We ran PET-OMAD-S (machine-learned potential) on antiperovskite Sc3BIn and found that its modulus of rigidity (Hill average) is 47.11 GPa, its Young's modulus (Voigt–Reuss–Hill average) is 116.9 GPa, its elastic stiffness coefficient c11 is 156.9 GPa, its elastic stiffness coefficient c12 is 34.23 GPa, its elastic stiffness coefficient c44 is 39.45 GPa and its highest Γ-point phonon frequency of the simulation cell is 471.1 cm-1.
We ran PET-OMat-S+D3(BJ) (machine-learned potential) on GeSi4C5 (R3m) and found that its modulus of rigidity (Hill average) is 177.6 GPa, its Young's modulus (Voigt–Reuss–Hill average) is 415.9 GPa, its elastic stiffness coefficient c11 is 479.5 GPa, its elastic stiffness coefficient c12 is 91.84 GPa, its elastic stiffness coefficient c13 is 58.78 GPa and its elastic stiffness coefficient c33 is 518.3 GPa.
When Ga2Te5 (Cmc21, No. 36) is calculated with PET-OMat-S+D3(BJ) (machine-learned potential), the modulus of rigidity (Hill average) is 13.61 GPa, the Young's modulus (Voigt–Reuss–Hill average) is 33.82 GPa and the polycrystalline Poisson's ratio ν (Hill average) is 0.242.
When Mg4ScAg (P4/mmm, No. 123) is calculated with MACE-MPA-0 (machine-learned potential), the modulus of rigidity (Hill average) is 20.98 GPa, the Young's modulus (Voigt–Reuss–Hill average) is 54.79 GPa, the elastic stiffness coefficient c11 is 73.87 GPa, the elastic stiffness coefficient c12 is 28.40 GPa, the elastic stiffness coefficient c13 is 42.85 GPa and the elastic stiffness coefficient c33 is 49.62 GPa.
When KAg3TiSe4 (P-43m, No. 215) is calculated with PET-OMat-S (machine-learned potential), the modulus of rigidity (Hill average) is 4.87 GPa, the Young's modulus (Voigt–Reuss–Hill average) is 13.85 GPa, the elastic stiffness coefficient c11 is 43.35 GPa, the elastic stiffness coefficient c12 is 22.34 GPa, the elastic stiffness coefficient c44 is 2.75 GPa and the polycrystalline Poisson's ratio ν (Hill average) is 0.421.
We ran DFT (r2SCAN) on MgAgP (P4/nmm, No. 129) and found that its modulus of rigidity (Hill average) is 37.46 GPa, its Young's modulus (Voigt–Reuss–Hill average) is 98.18 GPa, its elastic stiffness coefficient c11 is 145.2 GPa, its elastic stiffness coefficient c12 is 41.54 GPa, its elastic stiffness coefficient c13 is 67.28 GPa and its elastic stiffness coefficient c33 is 135.2 GPa.
When Rb2HOCl (P21/m, No. 11) is calculated with SevenNet-0 (machine-learned potential), the modulus of rigidity (Hill average) is 6.01 GPa, the Young's modulus (Voigt–Reuss–Hill average) is 15.82 GPa, the highest Γ-point phonon frequency of the simulation cell is 3712 cm-1, the polycrystalline Poisson's ratio ν (Hill average) is 0.315, the longitudinal wave velocity of the polycrystalline aggregate is 2.777 km s⁻¹ and the transverse elastic wave velocity in the polycrystal is 1.442 km s⁻¹.
We ran DFT-PBEsol on Ba2In2O5 (P4/mmm, No. 123) and found that its modulus of rigidity (Hill average) is 26.59 GPa, its Young's modulus (Voigt–Reuss–Hill average) is 73.57 GPa, its elastic stiffness coefficient c11 is 159.2 GPa, its elastic stiffness coefficient c12 is 153.3 GPa and its elastic stiffness coefficient c13 is 59.15 GPa.
When BeHg2Se3 (Cmc21, No. 36) is calculated with MACE-MPA-0+D3(BJ) (machine-learned potential), the modulus of rigidity (Hill average) is 18.36 GPa, the Young's modulus (Voigt–Reuss–Hill average) is 49.99 GPa, the highest Γ-point phonon frequency of the simulation cell is 480.6 cm-1, the polycrystalline Poisson's ratio ν (Hill average) is 0.361, the longitudinal wave velocity of the polycrystalline aggregate is 3.390 km s⁻¹ and the transverse elastic wave velocity in the polycrystal is 1.580 km s⁻¹.
We ran DFT (LDA) on Cd2SnPbPAs3 (P1) and found that its modulus of rigidity (Hill average) is 26.45 GPa, its Young's modulus (Voigt–Reuss–Hill average) is 68.96 GPa, its polycrystalline Poisson's ratio ν (Hill average) is 0.304, its longitudinal wave velocity of the polycrystalline aggregate is 3.887 km s⁻¹, its transverse elastic wave velocity in the polycrystal is 2.064 km s⁻¹ and its Debye temperature from elastic constants is 229.0 K.
We ran PET-OMat-S (machine-learned potential) on Sc4TiVPt6 (C2/m, No. 12) and found that its modulus of rigidity (Hill average) is 34.42 GPa, its Young's modulus (Voigt–Reuss–Hill average) is 95.55 GPa, its polycrystalline Poisson's ratio ν (Hill average) is 0.388, its longitudinal wave velocity of the polycrystalline aggregate is 4.009 km s⁻¹, its transverse elastic wave velocity in the polycrystal is 1.714 km s⁻¹ and its Debye temperature from elastic constants is 223.8 K.
We ran MACE-MPA-0 (machine-learned potential) on Hf2TiAl (P4/mmm) and found that its modulus of rigidity (Hill average) is 54.89 GPa, its Young's modulus (Voigt–Reuss–Hill average) is 144.4 GPa, its elastic stiffness coefficient c11 is 171.5 GPa, its elastic stiffness coefficient c12 is 110.8 GPa, its elastic stiffness coefficient c13 is 114.9 GPa and its elastic stiffness coefficient c33 is 154.0 GPa.
When Ta2Nb2Co4Si3Ge (I-42m, No. 121) is calculated with DFT-PBEsol, the modulus of rigidity (Hill average) is 115.0 GPa, the Young's modulus (Voigt–Reuss–Hill average) is 292.0 GPa, the highest Γ-point phonon frequency of the simulation cell is 369.4 cm-1, the enthalpy of mixing ΔH_mix from the P-4m2 end members TaNbCo2Si2 and TaNbCo2Ge2 is -1.215 meV atom⁻¹, the polycrystalline Poisson's ratio ν (Hill average) is 0.269 and the longitudinal wave velocity of the polycrystalline aggregate is 6.388 km s⁻¹.
When LaPt2Zn3 (P6/mmm, No. 191) is calculated with PET-MAD-S 1.6 (machine-learned potential), the modulus of rigidity (Hill average) is 49.61 GPa, the Young's modulus (Voigt–Reuss–Hill average) is 130.5 GPa, the elastic stiffness coefficient c11 is 167.7 GPa, the elastic stiffness coefficient c12 is 81.52 GPa, the elastic stiffness coefficient c13 is 89.52 GPa and the elastic stiffness coefficient c33 is 209.3 GPa.
When magnesite (MgCO3) (R-3c, No. 167) is calculated with DFT-PBEsol, the modulus of rigidity (Hill average) is 67.30 GPa, the Young's modulus (Voigt–Reuss–Hill average) is 168.6 GPa, the elastic stiffness coefficient c11 is 257.7 GPa, the elastic stiffness coefficient c12 is 76.41 GPa and the elastic stiffness coefficient c13 is 60.73 GPa. Experiment gives MgCO3 (R-3c) a shear modulus of 69.9 GPa (Brillouin scattering), a Young's modulus of 169.7 GPa (magnesite), a C11 of 259 GPa (magnesite), a C12 of 75.6 GPa (magnesite) and a C13 of 58.8 GPa (magnesite).
We ran DFT-PBEsol on Li2CdZnAs2 (R3m, No. 160) and found that its modulus of rigidity (Hill average) is 36.84 GPa, its Young's modulus (Voigt–Reuss–Hill average) is 90.57 GPa, its elastic stiffness coefficient c11 is 105.5 GPa, its elastic stiffness coefficient c12 is 30.42 GPa and its elastic stiffness coefficient c13 is 28.80 GPa.
We ran PET-OMAD-S (machine-learned potential) on ordered Hf1.5Ti2.5In (C2, No. 5) and found that its modulus of rigidity (Hill average) is 20.20 GPa, its Young's modulus (Voigt–Reuss–Hill average) is 56.82 GPa, its highest Γ-point phonon frequency of the simulation cell is 221.9 cm-1, its enthalpy of mixing ΔH_mix from the Immm end members Ti4In and Hf4In is 20.45 meV atom⁻¹, its polycrystalline Poisson's ratio ν (Hill average) is 0.407 and its longitudinal wave velocity of the polycrystalline aggregate is 3.830 km s⁻¹.
When LaAg4In2 (I4/mmm, No. 139) is calculated with PET-MAD-S 1.6 (machine-learned potential), the modulus of rigidity (Hill average) is 26.53 GPa, the Young's modulus (Voigt–Reuss–Hill average) is 70.63 GPa, the elastic stiffness coefficient c11 is 123.9 GPa, the elastic stiffness coefficient c12 is 52.65 GPa, the elastic stiffness coefficient c13 is 37.42 GPa and the elastic stiffness coefficient c33 is 124.9 GPa.
When ScGaY2N4 (Cmmm, No. 65) is calculated with PET-OMAD-S (machine-learned potential), the modulus of rigidity (Hill average) is 106.8 GPa, the Young's modulus (Voigt–Reuss–Hill average) is 264.0 GPa, the polycrystalline Poisson's ratio ν (Hill average) is 0.236, the longitudinal wave velocity of the polycrystalline aggregate is 7.344 km s⁻¹, the transverse elastic wave velocity in the polycrystal is 4.319 km s⁻¹ and the Debye temperature from elastic constants is 611.9 K.
We ran PET-MAD-S 1.6 (machine-learned potential) on La2AgAl7 (P-4m2, No. 115) and found that its modulus of rigidity (Hill average) is 41.35 GPa, its Young's modulus (Voigt–Reuss–Hill average) is 105.7 GPa, its elastic stiffness coefficient c11 is 134.4 GPa, its elastic stiffness coefficient c12 is 39.54 GPa, its elastic stiffness coefficient c13 is 60.79 GPa and its elastic stiffness coefficient c33 is 125.3 GPa.
We ran PET-MAD-S 1.6 (machine-learned potential) on CdMg2ZnSeTe3 (Amm2, No. 38) and found that its modulus of rigidity (Hill average) is 16.33 GPa, its Young's modulus (Voigt–Reuss–Hill average) is 43.14 GPa, its polycrystalline Poisson's ratio ν (Hill average) is 0.321, its longitudinal wave velocity of the polycrystalline aggregate is 3.662 km s⁻¹, its transverse elastic wave velocity in the polycrystal is 1.881 km s⁻¹ and its Debye temperature from elastic constants is 199.8 K.
We ran PET-OMat-S+D3(BJ) (machine-learned potential) on Mg2CdHg4S7 (R3m, No. 160) and found that its modulus of rigidity (Hill average) is 15.53 GPa, its Young's modulus (Voigt–Reuss–Hill average) is 42.65 GPa, its elastic stiffness coefficient c11 is 82.91 GPa, its elastic stiffness coefficient c12 is 45.18 GPa, its elastic stiffness coefficient c13 is 40.53 GPa and its elastic stiffness coefficient c33 is 85.70 GPa.
We ran PET-MAD-S 1.6 (machine-learned potential) on Be2Hg2Se3Te (R3m) and found that its modulus of rigidity (Hill average) is 17.23 GPa, its Young's modulus (Voigt–Reuss–Hill average) is 46.56 GPa, its elastic stiffness coefficient c11 is 69.33 GPa, its elastic stiffness coefficient c12 is 35.12 GPa, its elastic stiffness coefficient c13 is 38.53 GPa and its elastic stiffness coefficient c33 is 123.6 GPa.
When Hf3Ru2Cu (P4/mmm, No. 123) is calculated with PET-OMat-S (machine-learned potential), the modulus of rigidity (Hill average) is 74.72 GPa, the Young's modulus (Voigt–Reuss–Hill average) is 194.8 GPa, the elastic stiffness coefficient c11 is 296.1 GPa, the elastic stiffness coefficient c12 is 98.87 GPa, the elastic stiffness coefficient c13 is 114.2 GPa and the elastic stiffness coefficient c33 is 241.6 GPa.
When Sr3ZnN2O (P4/mmm, No. 123) is calculated with PET-OMAD-S (machine-learned potential), the modulus of rigidity (Hill average) is 42.83 GPa, the Young's modulus (Voigt–Reuss–Hill average) is 107.9 GPa, the elastic stiffness coefficient c11 is 127.2 GPa, the elastic stiffness coefficient c12 is 41.13 GPa, the elastic stiffness coefficient c13 is 36.29 GPa and the elastic stiffness coefficient c33 is 202.9 GPa.
When GeBiSe3 (P-31m) is calculated with MACE-MPA-0+D3(BJ) (machine-learned potential), the modulus of rigidity (Hill average) is 15.22 GPa, the Young's modulus (Voigt–Reuss–Hill average) is 39.13 GPa, the elastic stiffness coefficient c11 is 61.31 GPa, the elastic stiffness coefficient c12 is 22.34 GPa, the elastic stiffness coefficient c13 is 15.48 GPa and the elastic stiffness coefficient c33 is 47.88 GPa.
We ran PET-MAD-S 1.6 (machine-learned potential) on CuMgAs (P63mc, No. 186) and found that its modulus of rigidity (Hill average) is 30.80 GPa, its Young's modulus (Voigt–Reuss–Hill average) is 79.21 GPa, its elastic stiffness coefficient c11 is 156.7 GPa, its elastic stiffness coefficient c12 is 35.40 GPa, its elastic stiffness coefficient c13 is 24.94 GPa and its elastic stiffness coefficient c33 is 91.91 GPa.
We ran DFT-PBEsol on MgHg3SeTe3 (Amm2) and found that its modulus of rigidity (Hill average) is 12.87 GPa, its Young's modulus (Voigt–Reuss–Hill average) is 35.03 GPa, its highest Γ-point phonon frequency of the simulation cell is 259.8 cm-1, its polycrystalline Poisson's ratio ν (Hill average) is 0.361, its longitudinal wave velocity of the polycrystalline aggregate is 2.928 km s⁻¹ and its transverse elastic wave velocity in the polycrystal is 1.366 km s⁻¹.
When LaMo2Si2C (P4/mmm, No. 123) is calculated with PET-OMAD-S (machine-learned potential), the modulus of rigidity (Hill average) is 90.12 GPa, the Young's modulus (Voigt–Reuss–Hill average) is 227.6 GPa, the elastic stiffness coefficient c11 is 350.0 GPa, the elastic stiffness coefficient c12 is 80.88 GPa, the elastic stiffness coefficient c13 is 85.44 GPa and the elastic stiffness coefficient c33 is 249.5 GPa.
We ran SevenNet-0 (machine-learned potential) on SrAg2Se2 (P-3m1) and found that its modulus of rigidity (Hill average) is 14.54 GPa, its Young's modulus (Voigt–Reuss–Hill average) is 39.47 GPa, its elastic stiffness coefficient c11 is 68.32 GPa, its elastic stiffness coefficient c12 is 33.61 GPa, its elastic stiffness coefficient c13 is 35.61 GPa and its elastic stiffness coefficient c33 is 68.13 GPa.
When La3YGePTe2 (Pm) is calculated with PET-OMat-S (machine-learned potential), the modulus of rigidity (Hill average) is 33.30 GPa, the Young's modulus (Voigt–Reuss–Hill average) is 84.00 GPa, the highest Γ-point phonon frequency of the simulation cell is 243.1 cm-1, the enthalpy of mixing ΔH_mix from the P2/m end members La4GePTe2 and Y4GePTe2 is 15.42 meV atom⁻¹, the polycrystalline Poisson's ratio ν (Hill average) is 0.261 and the longitudinal wave velocity of the polycrystalline aggregate is 4.183 km s⁻¹.
When Y3AsTe2 (P-3m1, No. 164) is calculated with PET-OMat-S (machine-learned potential), the modulus of rigidity (Hill average) is 30.78 GPa, the Young's modulus (Voigt–Reuss–Hill average) is 79.65 GPa, the elastic stiffness coefficient c11 is 105.2 GPa, the elastic stiffness coefficient c12 is 35.29 GPa, the elastic stiffness coefficient c13 is 53.41 GPa and the elastic stiffness coefficient c33 is 84.94 GPa.